stannite Cu₂CdGeSe₄ (I4̄2m, No. 121), under uniaxial strain of +2.4% in the [110] direction, other dimensions fixed
functional: PBEsol
calculated electronic band gap: 0.0 eV
experimental value: unstrained Cu2CdGeSe4 (α, stannite type, I-42m): band gap 1.2 eV

ordered YP₀.₂As₀.₈ (Immm, No. 71), ε_biax = +1.6% in the (001) plane
functional: PET-OMat-S (machine-learned potential)
strain energy Es: 5.775 meV atom⁻¹
mean in-plane stress σ∥ (positive = tensile): 2.324 GPa

Ni₇Pb (P6̄m2, No. 187)
functional: AM05
near-Fermi-level density of states (DOS, window half-width ≈ 0.2 eV): 1.609 states/eV per atom
spin polarization near the Fermi level: -62.43 %
largest local spin magnetic moment μ_spin: 0.621 Bohr magnetons

LiLuCl₄ (I4₁/a, No. 88), ε_biax = -1.2% in the (100) plane
functional: PBEsol
strain energy Es: 1.016 meV atom⁻¹
mean in-plane stress σ∥ (positive = tensile): -0.171 GPa

VNiSb (P63/mmc)
functional: r²SCAN
remark: doubtful
bulk modulus K: 126 GPa

InAl5PSb5 (P3m1)
functional: vdW-DF2
bulk modulus K: 41 GPa

WRu (Pm3̄m, No. 221), constrained to the TiRu lattice
functional: PBEsol
largest local spin magnetic moment μ_spin: 0.294 Bohr magnetons

CaZn2S3 (C2/m)
functional: PBEsol
remark: without LO-TO splitting
ω_max(Γ): 307 cm^-1

HfMoN₂ (P6̄m2, No. 187)
functional: PBEsol
volume per atom: 11 Å^3/atom

Hf₃Ru₄N₇ (C2/m, No. 12)
functional: r2SCAN+SOC
near-Fermi-level density of states (DOS, window half-width ≈ 0.4 eV): 0.532 states/eV per atom

TiNi (P4/nmm, No. 129)
functional: r2SCAN+rVV10
volume per atom: 13 Å^3/atom
experimental value: TiNi (P21/m): volume 13.73 Å³/atom (diffraction)

TiZr5N5 (C2/m)
functional: PBEsol
formation enthalpy: -1.8 eV per atom

Ba₂CuP₂ (Cmc2₁, No. 36), +3% shear deformation between [100] and [001]
functional: r²SCAN
near-Fermi-level density of states (DOS, window half-width ≈ 0.2 eV): 0.586 states/eV per atom
strain energy Es: 1.409 meV atom⁻¹
shearing stress: 0.506 GPa

beta-MoB, uniaxially strained by +0.8% along [010]
functional: AM05
remark: doubtful: the k-mesh, or the interpolation on it, may be too coarse
near-Fermi-level density of states (DOS, window half-width ≈ 0.2 eV): 0.470 states/eV per atom
average Fermi velocity: 5.635 10⁵ m/s

YMnFeGe₂ (I4̄m2, No. 119), under biaxial strain of +1.5% in the (001) plane, other dimensions fixed
functional: r²SCAN
near-Fermi-level density of states (DOS, window half-width ≈ 0.2 eV): 0.547 states/eV per atom
spin polarization near the Fermi level: -39.59 %
largest local spin magnetic moment μ_spin: 3.601 Bohr magnetons

PbNiC₂O₆ (R3̄m, No. 166)
functional: HSE06
hole conductivity effective mass (directional harmonic mean): 1.644 m_0
largest local spin magnetic moment μ_spin: 1.778 Bohr magnetons